Simulation summary

Within PBE, O_i^0 in rhombohedral antimony (32-atom supercell, referenced to the pure elements) (remark: doubtful: it includes the strain energy of another functional's geometry) is found to have a defect formation enthalpy ΔHf of -0.19 eV.

Within PBEsol, the (10-10) ZnAgLi6 surface [R-3m, No. 166] (5.2 Å thin film) (remark: doubtful) is found to have a D(E) averaged from about 0.2 eV below to about 0.2 eV above EF of 0.465 states/eV per atom.

Within PBEsol+D3, In2HgTe4 [C2, No. 5] is found to have a calculated band gap Eg of 0.51 eV. In the lab, In2HgTe4 (defect chalcopyrite (uncertain), I-4) shows a band gap of 0.86 eV (298 K).

RhRu3 [Imm2, No. 44] was studied in PBE, where its ρ equals 12.20 g cm⁻³, its avg. NN distance rNN equals 2.653 angstrom, its lattice parameter a equals 2.721 angstrom, its unit-cell parameter b equals 8.612 angstrom, its c-axis lattice parameter equals 4.717 angstrom and its Ru–neighbour distance averaged over the 12 closest atoms equals 2.693 angstrom.

Al_Si (site 1 of 3) in Sn3Si3N8 [Pm, No. 6] (site fraction 1/6) was studied in r²SCAN, where its total spin moment ms of the cell equals 1 μ_B and its largest on-site spin moment equals 0.182 μ_B.

CoMnBaAs2 [I-4m2, No. 119] was studied in SevenNet-l3i5 (machine-learned potential), where its V/N equals 20.6 A^3/atom.

The (11-20) surface of In3PAs2 [P3m1] (6.4 Å film) was studied in PBE+D3(BJ), where its IP equals 4.91 eV.

NaGeSiN3 [Cm] was studied in PBE, where its hole eff. mass (directional harmonic avg.) equals 1.561 m_e, its polycrystalline shear modulus in the Voigt-Reuss-Hill approximation equals 94.94 GPa, its modulus of elasticity (Hill average) equals 238.0 GPa, its VRH Poisson's ratio equals 0.253, its speed of sound (longitudinal, polycrystalline) equals 8.551 km/s and its aggregate shear-wave velocity VS equals 4.915 km/s.

Ga_Ge (next to 3 S) in Ge2SSe [Pmn21, No. 31] (site fraction 1/16) was studied in MACE-MPA-0 (machine-learned potential) (remark: doubtful: it includes the strain energy of another functional's geometry), where its substitution energy equals -0.05 eV.

InAlPAs [R3m] was studied in PBEsol, where its calculated largest energy gap near the Fermi level equals 0.545 eV and its calculated energy of the lowest unoccupied state relative to the highest occupied state equals 0.545 eV.

AlGa2In2As5 [R3m, No. 160] was studied in PBE, where its lowest optical phonon frequency at Γ (imaginary shown as negative) equals 35.42 cm^-1.

cubic double perovskite MoCaBa2O6 was studied in r²SCAN, where its lattice parameter a equals 8.403 angstrom, its ρ equals 5.673 g cm⁻³, its avg. NN distance rNN equals 2.168 angstrom and its minimum nearest-neighbour distance equals 1.922 angstrom. Experiment gives it a = 8.38 Å (diffraction).